Computed values

[PET-OMat-S (machine-learned potential)] CN5Nb5Ru in P3m1: mean atomic volume = 11 Å³/atom
[r2SCAN50] Ba5O15Ta4 in P-3m1, -0.8% strain applied along the [1-100] axis: mean atomic volume = 14 Å³/atom; vs experiment: unstrained Ba5O15Ta4 (P-3m1): volume = 14.23 Å³/atom (diffraction)